DFT results

Q: What does HISS give for tetragonal PdAuAgIn (space group I-4m2) (-1.2% biaxial strain in the (100) plane)?
A: The atomic volume is 17 Å^3/atom.

Q: What does r2SCAN give for orthorhombic SrMg3Ga (space group Cmcm)?
A: The atomic volume is 27 Å^3/atom.

Task: estimate the PET-MAD-S 1.6 (machine-learned potential) result for trigonal Cd3Sb2 (space group P-3m1).
Answer: atomic volume 27 Å^3/atom

When ZrSi2 (Cmcm) at ambient pressure is measured, the volume is 16.71 Å³/atom (diffraction).
Task: estimate the PET-OMat-S (machine-learned potential) result for orthorhombic ZrSi2 (space group Cmcm) (at 3 GPa).
Answer: atomic volume 16 Å^3/atom

In the lab, unstrained SiO2 (P3121) shows a volume of 12.62 Å³/atom (diffraction).
Q: What does LDA give for α-quartz SiO2 (+1.5% uniaxial strain along [0001])?
A: The atomic volume is 12 Å^3/atom.

Task: estimate the PBEsol result for orthorhombic MgGaAl (space group Imma).
Answer: atomic volume 18 Å^3/atom

Task: estimate the r2SCAN result for In2SeCl4 (space group I4/mmm).
Answer: atomic volume 31 Å^3/atom

In the lab, PtAs2 (Pa-3) shows a volume of 17.70 Å³/atom (diffraction).
Q: What does PET-OMAD-S (machine-learned potential) give for monoclinic PtAs2 (space group C2/c)?
A: The atomic volume is 20 Å^3/atom.

Task: estimate the PBEsol result for hexagonal LaInSi (space group P6_3/mmc).
Answer: atomic volume 24 Å^3/atom

Q: What does r2SCAN give for Ag2Ru5 (space group I4/mmm)?
A: The atomic volume is 15 Å^3/atom.

Q: What does HSE06 give for tetragonal VCo3Al2 (space group P4/mmm) (remark: doubtful: the cell isn't fully relaxed)?
A: The atomic volume is 12 Å^3/atom.

Q: What does r2SCAN+D3(BJ) give for triclinic Sn4S6TeSe (space group P1)?
A: The atomic volume is 25 Å^3/atom.

Q: What does PBEsol give for TiTaAlC (space group P-6m2)?
A: The atomic volume is 14 Å^3/atom.

Q: What does CAM-B3LYP give for orthorhombic RbK2F3 (space group Immm)?
A: The atomic volume is 21 Å^3/atom.

Task: estimate the OFR2 result for tetragonal MgCu2SiTe4 (space group I-42m).
Answer: atomic volume 27 Å^3/atom

Experimentally, unstrained Nb3Ge (Pm-3n) has a volume of 17.25 Å³/atom (diffraction).
Task: estimate the HSE06 result for A15 Nb3Ge (+1.5% uniaxial strain along [110]).
Answer: atomic volume 17 Å^3/atom

Q: What does vdW-DF3-opt2 give for tetragonal ZnCdO2 (space group P4/mmm)?
A: The atomic volume is 12 Å^3/atom.

Q: What does SevenNet-0 (machine-learned potential) give for cubic Ta2NbPt (space group Fm-3m)?
A: The atomic volume is 17 Å^3/atom.

Task: estimate the r2SCAN+rVV10+SOC result for orthorhombic CoGe (space group Pnma) (-3% biaxial strain in the (010) plane).
Answer: atomic volume 13 Å^3/atom

Task: estimate the r2SCAN+SOC result for V5Zn (space group Cmmm).
Answer: atomic volume 13 Å^3/atom

Q: What does r2SCAN give for monoclinic Ti2MoC (space group C2/m)?
A: The atomic volume is 13 Å^3/atom.

Task: estimate the r2SCAN result for orthorhombic Zn4SeTe3 (space group Pmm2).
Answer: atomic volume 27 Å^3/atom

Experiment gives unstrained Ba5Ta4O15 (P-3m1) a volume of 14.29 Å³/atom (298 K, diffraction).
Task: estimate the HSE06 result for trigonal Ba5Ta4O15 (space group P-3m1) (+1.6% uniaxial strain along [1-100]).
Answer: atomic volume 14 Å^3/atom

Q: What does PET-OMAD-S (machine-learned potential) give for Pb3ZnSe2Te2 (space group Amm2)?
A: The atomic volume is 30 Å^3/atom.